Calculated properties

1. ScAgAu [I4mm]: GGA-PBEsol D_calc 10.82 g/cm3, DOS(EF) 0.37 per eV per atom
2. ordered CuI0.5Cl0.5 [P-3m1]: r2SCAN+rVV10 magnetization M 0.00 μB/atom
3. Pb9As4S15 [R3m]: r2SCAN+rVV10 cell volume per atom 25.4 Å^3/atom [expt.: volume = 25.38 Å³/atom (diffraction)]
4. Pd2CuAl3 [P-3m1]: r²SCAN magnetization M 0.00 μB/atom
5. LiBa4Nb3O12 [R3m]: r²SCAN maximum zone-center phonon frequency without the nonanalytic correction 806 cm-1, frequency of the most intense Raman mode in the 120–400 cm⁻¹ range 194 cm-1, absolute Raman efficiency of the dominant line in the 120–400 cm⁻¹ window 232.7 10⁻⁹ per cm and steradian, total Raman scattering efficiency in the 120–400 cm⁻¹ range (excluding LO modes) 1137.2 10⁻⁹ per cm and steradian, fraction of the full spectrum's integrated Raman intensity due to the strongest line from 120 to 400 cm⁻¹ 12 %
6. RbLuO2 [R-3m]: r²SCAN electron DOS mass 1.28 m_0, smallest principal value of the conduction-band effective mass tensor 0.52 m_0, electron effective mass in the heaviest direction 0.66 m_0, CB to CB+1 separation ΔE at the CBM k-point 2.84 eV, m*_DOS,h 3.88 m_0, mh* along the lightest direction 1.32 m_0
7. RbNaNb2O6 [Amm2], NM calculation: r²SCAN D_calc 4.97 g/cm3, cohesion energy 5.88 eV atom⁻¹
8. Pb2BiF4 [R3m]: HSE06 with spin-orbit coupling HSE06 spin splitting at the conduction band minimum 53 meV
9. CsCl-type LaTl [Pm-3m]: r²SCAN resistivity ρ at 300 K 55.5 uOhm cm
10. Pb2InSbO6 [R3]: r²SCAN electron effective mass m* 0.59 m_0
11. BaNiAsH [P4/nmm]: r²SCAN D_calc 5.71 g/cm3, signed distance to the hull of all other phases (positive above) 16 meV atom⁻¹, cohesion energy 3.69 eV atom⁻¹, DOS(EF) 0.43 per eV per atom
12. eta-Ti3N2: r²SCAN resistivity ρ at 300 K 41.8 uOhm cm
13. SrCuSb [P63/mmc]: HSE calculated Eg^dir 1.10 eV, D_calc 5.74 g/cm3
14. lithium bisulfide [Ama2]: r²SCAN calculated Eg^dir 3.94 eV
15. RaHfSeS2 [I4/mcm]: r2SCAN+rVV10 cell volume per atom 26.0 Å^3/atom
16. SnICl [P21/c]: HSE06+D3 calculated Eg^dir 3.39 eV, D_calc 5.18 g/cm3
17. Ba3Pb5S8 [R3m], gap: own, wavelength: 589, thickness: 500: r2SCAN+rVV10 with independent particles and r2SCAN+rVV10's gap polarization-dependent absorption edge shift 0.15 eV, absorption coefficient at 589 nm 3.15 per μm, maximum theoretical power conversion efficiency (PCE) of a solar absorber layer 500 nm thick 23.8 %, ε∞ (IPA) 8.21
18. AlPS4 [P222]: rev-vdW-DF2 formation enthalpy -0.58 eV atom⁻¹
19. LiSr2CuN2 [C2/m], temperature: 300, bands: hse06, carriers: holes, doping: 19: strained cells' levels (r2SCAN, without spin-orbit coupling) valence-band deformation potential 1.0 eV
20. Zn2P2S6 [C2/m]: r2SCAN+rVV10 calculated Kane energy EP of the lowest direct interband transition 0.20 eV
21. antifluorite Rb2S [Fm-3m]: HSE calculated Eg^dir 3.38 eV
22. aluminium antimonate [P2/c]: a calculation of effective masses (r2SCAN on HSE06's structure, without spin-orbit coupling) mean hole effective mass mh* 2.93 m_0, electron DOS mass 0.34 m_0, smallest principal value of the conduction-band effective mass tensor 0.32 m_0, electron effective mass in the heaviest direction 0.39 m_0, CB to CB+1 separation ΔE at the CBM k-point 2.81 eV, m*_DOS,h 7.12 m_0
23. KRuP [P4/nmm]: r2SCAN+rVV10 calculated bandgap energy 0.00 eV
24. Nb2Be2Ge [P4/mbm]: r²SCAN magnetization M 0.00 μB/atom